tetragonal ordered In0.75Al0.25P (P-4m2, tetragonal) by r2SCAN meta-GGA => cell volume per atom 24 Å3/atom
MgTiN2 (Pnma) by r2SCAN meta-GGA => cell volume per atom 11 Å3/atom
tetragonal Ca16Al23SbO52 (I-4, tetragonal) by r2SCAN meta-GGA => cell volume per atom 15 Å3/atom
monoclinic Zr2ON2 (C2/m, monoclinic) by r²SCAN+rVV10 => cell volume per atom 12 Å3/atom
cubic HfMnPt6 (Fm-3m, cubic) by r2SCAN meta-GGA => cell volume per atom 16 Å3/atom
orthorhombic Ti15NbN8 (Imm2, orthorhombic) by r2SCAN meta-GGA => cell volume per atom 12 Å3/atom
tetragonal PuCo2B2 (I4/mmm, tetragonal) by r2SCAN meta-GGA => cell volume per atom 12 Å3/atom
Ba4Ru3O10 (Cmce) by r2SCAN meta-GGA => cell volume per atom 15 Å3/atom
AlSb by r2SCAN meta-GGA => cell volume per atom 29 Å3/atom [observed: volume 28.86 Å³/atom (diffraction)]
cubic ZnCoFe4O8 (F-43m, cubic) by r²SCAN+U => cell volume per atom 11 Å3/atom
triclinic ordered Hf0.9375Zr0.0625O2 (P1, triclinic) by r2SCAN meta-GGA => cell volume per atom 12 Å3/atom
cubic ordered HgSe0.25S0.75 (P-43m, cubic) by r2SCAN meta-GGA => cell volume per atom 27 Å3/atom
trigonal Hf2CoCuSn2 (P3m1, trigonal) by r2SCAN meta-GGA => cell volume per atom 18 Å3/atom
tetragonal SrGaN (P4/nmm, tetragonal) by HSE06 hybrid DFT => cell volume per atom 19 Å3/atom
cubic Sr2Si (Fm-3m) by r²SCAN+rVV10 => cell volume per atom 37 Å3/atom [observed: Sr2Si (Pnma): volume 33.35 Å³/atom (diffraction)]
CaSc5Pd6 (P4/mmm) by r2SCAN meta-GGA => cell volume per atom 18 Å3/atom